Calculated properties

With B3PW91, we obtain for 2H-InAs a calculated electronic band gap of 0.53 eV. When InAs (wurtzite, P63mc) is measured, the band gap is 0.48 eV (nanostructure, 10 K, polarized photocurrent spectroscopy).
With LDA, we obtain for BaSr3F8 [Pm-3m] a calculated electronic band gap of 6.12 eV.
Calculations on orthorhombic W3MoSe6Te2 [Pmm2] (-2% strain applied along the [001] axis) with HSE06@PBE yield a calculated electronic band gap of 1.17 eV.
Calculations on InAl2P2As [Imm2] with HSE06@PBE yield a calculated electronic band gap of 1.87 eV.
Calculations on rhombohedral MgZn4O5 [R3m] ((0001) plane strained biaxially by -2.25%, remaining dimensions unchanged) with mBJ yield a calculated electronic band gap of 2.76 eV. Experimentally, Mg0.2Zn0.8O (wurtzite, P63mc) has a band gap of 3.58 eV (film, 300 K, UV-Vis transmittance and reflectance).
Calculations on TiMoSSe3 [P3m1] (-3% biaxial strain in the (0001) plane, other dimensions held) with GFN1-xTB (tight binding) (remark: doubtful: it relaxed to a cell whose proportions differ from the given one's by over 8%) yield a calculated electronic band gap of 0.00 eV.
With GLLB-SC, we obtain for tetragonal Li2MgZrO4 [I-4m2] (-0.8% strain applied along the [001] axis) a calculated electronic band gap of 6.13 eV.
With PBE0, we obtain for Ge3Sn3N8 [P-6] a calculated electronic band gap of 2.55 eV.
With PBEsol, we obtain for hexagonal NiGa2SnO6 [P-6m2] a calculated electronic band gap of 0.00 eV.
Calculations on rhombohedral Mo2Pt [R32] with PBEsol yield a calculated electronic band gap of 0.00 eV.
With TPSS, we obtain for fluorite-type SiO2 a calculated electronic band gap of 2.18 eV. Experiment gives SiO2 (P3221) an optical gap of 8.5 eV (the onset of absorption, not the exciton's peak, at 80 K, by optical absorption, on a single crystal).
With vdW-DF, we obtain for rock-salt AgCl [Fm-3m] a calculated electronic band gap of 1.38 eV. In the lab, it shows a band gap of 3.25 eV (indirect).
Calculations on tetragonal ScYAl2N4 [P4/mmm] (keeping the ScInAl2N4 lattice) with HSEsol yield a calculated electronic band gap of 1.39 eV.
Calculations on trigonal MnFeNi [P3m1] (under +1.8% shear between [0001] and [1-100]) with PBEsol yield a calculated electronic band gap of 0.00 eV.
Calculations on 3C-SiC with HSE06@PBE yield a calculated electronic band gap of 2.28 eV. As measured, SiC (F-43m) has a band gap of 2.39 eV (3C, 298 K).
With LAK, we obtain for tetragonal Ba2ZrTiO6 [P4/mmm] (+3% strain applied along the [110] axis) a calculated electronic band gap of 2.72 eV. As measured, unstrained Ba2ZrTiO6 (alloy, Pm-3m) has a band gap of 3.3 eV (diffuse reflectance).
Calculations on monoclinic Zn2SO [Cm] (under +1.5% shear between [001] and [100]) with HSE06@PBE yield a calculated electronic band gap of 2.66 eV. When ZnO0.5S0.5 (alloy) is measured, the band gap is 2.6 eV (films by pulsed laser deposition and ALD).
Calculations on ScGe2SbTe5 [P3m1] with HSE03 yield a calculated electronic band gap of 0.56 eV.
Calculations on rhombohedral LiAgF2 [R-3m] with r2SCAN yield a calculated electronic band gap of 2.21 eV.
With mBJ, we obtain for geikielite (MgTiO3) [R-3] a calculated electronic band gap of 4.50 eV. When it is measured, the band gap is 3.7 eV (298 K).
Calculations on orthorhombic Mg5S3SeTe [Imm2] with LDA yield a calculated electronic band gap of 1.60 eV.
With LDA, we obtain for a two-dimensional crystal of SnCl5 a calculated electronic band gap of 0.00 eV.
With PBE, we obtain for rhombohedral Ni3TeO6 [R3] (spin polarization neglected) a calculated electronic band gap of 0.00 eV. As measured, Ni3TeO6 (R3) has an optical gap of 2.6 eV (roughly, the onset of strong interband transitions, at 4.2 and 300 K, from optical transmittance, on a single crystal).
Calculations on monoclinic Li2ZrO3 [C2/c] with RPBE yield a calculated electronic band gap of 4.00 eV. Experimentally, it has a smallest direct gap of 5.5 eV (powder, UV-vis diffuse reflectance).